Calculated properties

ordered GaP₀.₆As₀.₄ (11-20) (No. 160), t_film = 4.0 Å by r2SCAN+D4 -> VBM depth below vacuum 5.70 eV
Bi4S3Te3, sheet by r2SCAN -> VBM depth below vacuum 5.96 eV
SnBiSbTe4 (R3m), sheet, 1 layer by optB88-vdW (remark: doubtful) -> VBM depth below vacuum 5.31 eV
ordered In₀.₅Al₀.₅As₀.₅Sb₀.₅ (11-20) (No. 160), t_film = 8.7 Å by PBE -> VBM depth below vacuum 4.90 eV
ditantalum pentoxide (Ta₂O₅) (No. 59), (100) surface, t_film = 9.7 Å by HSE06@PBE -> VBM depth below vacuum 7.36 eV
alpha-quartz silicon(IV) oxide (0001) (No. 154), t_film = 12.7 Å by LDA -> VBM depth below vacuum 8.37 eV [expt.: SiO2 (amorphous): ionisation energy = 9.4 eV]
Pb4SSe2Te (Cm), sheet, 1 layer by rev-vdW-DF2 (remark: doubtful) -> VBM depth below vacuum 4.66 eV
iridarsenite (iridium diarsenide), (010) surface, t_film = 6.1 Å by r2SCAN -> VBM depth below vacuum 5.15 eV
SiGe₂N₄ (010) (No. 11), t_film = 4.5 Å by PBE0@PBE -> VBM depth below vacuum 7.21 eV
1T-hafnium(IV) selenide, 2D sheet, number of layers: 1 by LDA -> VBM depth below vacuum 5.59 eV
GeSi₂N₄ (010) (No. 11), t_film = 4.5 Å by LDA -> VBM depth below vacuum 6.14 eV
yttrium monoaluminate (YAlO₃) (No. 167), (11-20) surface, t_film = 7.9 Å by PBEsol -> VBM depth below vacuum 6.50 eV
tungstenite (tungsten(IV) sulfide) (No. 194), 2D sheet, 5-layer by LDA -> VBM depth below vacuum 5.39 eV [expt.: WS2 (R3m): ionisation energy = 5.74 eV (film, 1 layer)]
ordered Ga₀.₄Al₀.₆As, slab model of the (100) surface, approximately 8 Å thick, {110} in cubic notation, with phosphorus replacing the outermost arsenic by vdW-DF -> VBM depth below vacuum 5.44 eV
diantimony tritelluride (Sb₂Te₃) (No. 166), 2D sheet, number of layers: 1 by PBEsol+D3(BJ) -> VBM depth below vacuum 4.80 eV
magnesium titanium trioxide (MgTiO₃), substitutional As on the O site (As_O) in a sheet, 1 out of 18 by HSE06 (remark: doubtful) -> VBM depth below vacuum 4.70 eV
gallium monoselenide (GaSe), 2D sheet, at an in-plane biaxial strain of -1% by r2SCAN+SOC -> VBM depth below vacuum 6.17 eV
CsScF4 (I-4m2), (100) surface, 8.1 Å film by PBEsol -> VBM depth below vacuum 8.04 eV
β-Ge3N4 (P63/m), (0001) surface, 7.7 Å film by PBEsol -> VBM depth below vacuum 6.00 eV
alpha-molybdenum(IV) telluride, 2D sheet, 4-layer by LDA -> VBM depth below vacuum 4.96 eV [expt.: MoTe2 (P63/mmc): ionisation energy = 4.9 eV ((0001) face, photoemission)]
Al₅N₂P₂As (11-20) (No. 160), t_film = 3.6 Å by RPBE -> VBM depth below vacuum 5.25 eV
GeSb₂SeTe₃, 2D sheet by PBEsol (remark: doubtful) -> VBM depth below vacuum 4.47 eV
ordered Sc₀.₅Ga₀.₅N (11-20) (No. 156), t_film = 6.7 Å by PBEsol -> VBM depth below vacuum 4.50 eV
Sn₂SbCl (11-20) (No. 166), t_film = 4.5 Å by WC -> VBM depth below vacuum 4.31 eV
InAlSb2 (R3m), (11-20) surface, 9.1 Å film by HSE06@PBE -> VBM depth below vacuum 5.00 eV
ordered Cd₀.₅Zn₀.₅Se (11-20) (No. 156), t_film = 8.2 Å by PBE -> VBM depth below vacuum 5.83 eV
PtSeTe (11-20) (No. 156), t_film = 3.9 Å by PBE -> VBM depth below vacuum 4.21 eV
β-GaAlO₃ (100), t_film = 11.5 Å by SCAN -> VBM depth below vacuum 7.08 eV
Si3N4, (0001) film, about 7 Å thick by r2SCAN -> VBM depth below vacuum 6.01 eV
ordered Cs₀.₅K₀.₅Br, slab model of the (11-20) surface, approximately 7 Å thick, with Rb on the outermost Cs sites by PBE -> VBM depth below vacuum 5.58 eV
rock-salt AgCl (Fm-3m), (001) surface, 11.1 Å film by LDA -> VBM depth below vacuum 5.82 eV [expt.: AgCl (Fm-3m): ionisation energy = 6 eV (photoemission threshold)]
ilmenite cadmium metastannate (11-20) (No. 148), t_film = 8.2 Å by PBEsol -> VBM depth below vacuum 6.89 eV